When molybdenum mononitride (MoN) (P63/mmc) ((0001) plane strained biaxially by -1.6%) is calculated with PET-OMat-S (machine-learned potential), the cell volume per atom is 9.9 Å³/atom. In experiments on unstrained MoN (P63mc), the volume is 10.01 Å³/atom (diffraction).
We ran GGA-PBEsol on δ-titanium(III) nitride and found that its E_form is -1.96 eV per atom. Experimentally, TiN (Fm-3m) has a formation enthalpy of -338 kJ/mol (fcc).
We ran GGA-PBEsol on CSi5 (P3m1) and found that its bulk modulus B is 101 GPa.
When WPtS4 (P2/m) (at p = 0.5 GPa) is calculated with rVV10, the cell volume per atom is 19.5 Å³/atom.
When Fe2Co2N (P4/mmm) (at p = 5 GPa) is calculated with vdW-DF-C09, the total magnetic moment per atom is 1.52 Bohr magnetons per atom.
When ReSSe (P-6m2) is calculated with optB88-vdW (remark: doubtful: it includes the strain energy of another functional's geometry), the E_form is -0.24 eV per atom.
When manganese monotelluride (MnTe) (P63/mmc) is calculated with revTPSS, the total DOS at the Fermi energy is 1.152 states/eV per atom, the mean Fermi velocity ⟨v_F⟩ is 2.591 10⁵ m/s, the spin polarisation of the electronic states near the Fermi level is -38.30 % and the largest single-site spin moment (m_max) is 2.214 μ_B. Experiment gives MnTe (NiAs type, P63/mmc) an ordered moment of 5 μB (for Mn).
When CH (P-3m1) ([11-20], [1-100] shear strain component = +3%) is calculated with HSE06@PBE, the calculated direct gap E_g,dir is 4.722 eV.